{"formula": "Zr2TiPtS8", "sg": "P2/m", "case": "+2.4% uniaxial strain along [010]", "xc": "HSE06+D3", "theoretical E_gap [eV]": 1.2}
{"formula": "Na2SnCl4I2", "sg": "I4/mmm", "xc": "GW (G0W0 from r2SCAN)", "theoretical E_gap [eV]": 4.0}
{"formula": "Al4NPAs2", "sg": "P-4m2", "xc": "HSE12s", "theoretical E_gap [eV]": 1.4}
{"formula": "Sr3MnFeO7", "sg": "Cmcm", "xc": "HSE06", "remark": "not the ground state", "theoretical E_gap [eV]": 0.0}
{"formula": "MnPt2Ni5", "sg": "Cmmm", "xc": "PBEsol", "theoretical E_gap [eV]": 0.0}
{"formula": "Mo1 S5 Se3 W2 Zr1", "sg": "Pm", "case": "under uniaxial strain of -0.5% in the [100] direction", "xc": "HSE06+D3(BJ)", "theoretical E_gap [eV]": 0.0}
{"formula": "hcp Al", "sg": "P63/mmc", "case": "+0.8% uniaxial strain along [0001]", "lab value": "unstrained Al (phase not stated): band gap = 0 eV (a metal, no gap)", "xc": "PBEsol", "theoretical E_gap [eV]": 0.0}
{"formula": "HfZr4In", "sg": "Cmmm", "xc": "LDA", "theoretical E_gap [eV]": 0.0}
{"formula": "CuAu-ordered CuInS2", "sg": "P-4m2", "case": "+0.8% biaxial strain in the (001) plane", "lab value": "unstrained CuInS2 (chalcopyrite): band gap = 1.5 eV (direct, rounded value)", "xc": "LDA", "theoretical E_gap [eV]": 0.0}
{"formula": "Br2 Mn1", "sg": "C2/m", "lab value": "Br2 Mn1 (P-3m1): band gap = 5.1 eV (film, 2 layers, 1.7 K, scanning tunnelling spectroscopy)", "xc": "GW (G0W0 from HSE06)", "theoretical E_gap [eV]": 5.8}
{"formula": "O6 Pb1 Sr2 Zr1", "sg": "I4/m", "xc": "HSE06", "theoretical E_gap [eV]": 3.9}
{"formula": "Al5 Nb1 Ti6", "sg": "Cmmm", "case": "ε_biax = +1.6% in the (010) plane", "xc": "rMS-RPBEl", "theoretical E_gap [eV]": 0.0}